DFT results

Calculations on a sheet of β-GaSe (P63/mmc) (1 layer) with PBE+D3(BJ)+SOC yield an IP of 5.82 eV. In the lab, GaSe (P-6m2) shows an ionisation energy of 5.4 eV (ultraviolet photoemission in ultrahigh vacuum). With PBEsol+U, we obtain for TiSiO4(010) surface (Cmmm) (12.7 Å thick film) an IP of 7.65 eV. Calculations on hexagonal diamond Si(0001) surface (P6_3/mmc) (hydrogen-terminated film, 6.4 Å thick) with PBEsol yield an IP of 4.64 eV. With r2SCAN, we obtain for the (110) surface of rutile ZnF2 (P42/mnm) (13.6 Å film) an IP of 8.51 eV. With PBE, we obtain for the (110) surface of ZrSiO4 (I41/amd) (9.3 Å film) an IP of 7.77 eV. Calculations on hexagonal GeO2(0001) surface (11.3 Å thick film) with HSE06@PBE yield an IP of 9.59 eV. With PBEsol+D3(BJ), we obtain for a nanosheet of SnSSe (P2_1/m) (2 monolayers) an IP of 5.94 eV. Calculations on the (11-20) surface of beta-NaS (P63/mmc) (6.8 Å film) with LDA yield an IP of 4.03 eV. With TPSS, we obtain for SiSn(0001) surface (P6_3/mmc) (hydrogen-terminated film, 13.8 Å thick) an IP of 4.62 eV. Calculations on the (10-10) surface of wurtzite CdSe (P63mc) (7.5 Å film) with PBEsol yield an IP of 5.68 eV. In the lab, CdSe (wurtzite, P63mc) shows an ionisation energy of 6.62 eV (photothreshold). With PW91, we obtain for Cu3BrI2(100) surface (Imm2) (8.5 Å thick film) an IP of 4.19 eV. Calculations on pyrite-type SnO2(001) surface (5.1 Å thick film) with PBEsol yield an IP of 7.35 eV. As measured, SnO2 (P42/mnm) has an ionisation energy of 8.6 eV. Calculations on the (010) surface of Ta2O5 (Pmmn) (19.7 Å film) with PBE yield an IP of 5.61 eV. Calculations on a nanosheet of HfZrSn2S8 (Pm) (2 monolayers) with LDA yield an IP of 6.79 eV. Calculations on MgZn2Te3(11-20) surface (P3m1) (8.9 Å thick film) with PBE yield an IP of 5.43 eV. Calculations on a nanosheet of Mg2H2O3 (P-3m1) (2 monolayers) with PBEsol+D3 yield an IP of 3.81 eV. Calculations on Pb3Sn2S5(010) surface (C2/m) (8.8 Å thick film) with LDA yield an IP of 4.24 eV. With r2SCAN, we obtain for Al2GeSiO7(010) surface (Cm) (7.8 Å thick film) an IP of 7.76 eV. With PW91, we obtain for anatase-type ZrO2(001) surface (8.1 Å thick film) an IP of 6.00 eV. Calculations on the (11-20) surface of MgO2 (R-3m) (7.9 Å film) with PBE yield an IP of 4.49 eV. Calculations on Ga2AlAs3(010) surface (Imm2) (12.1 Å thick film) with PBEsol yield an IP of 5.12 eV. With LDA, we obtain for Si2CGe(100) surface (Pmn2_1) (8.4 Å thick film) an IP of 5.00 eV. With AM05, we obtain for Cd2SeS(100) surface (Pmn2_1) (4.3 Å thick film) an IP of 5.77 eV. With PBE, we obtain for TaNbO5(010) surface (P2_1/m) (5.7 Å thick film) an IP of 6.12 eV.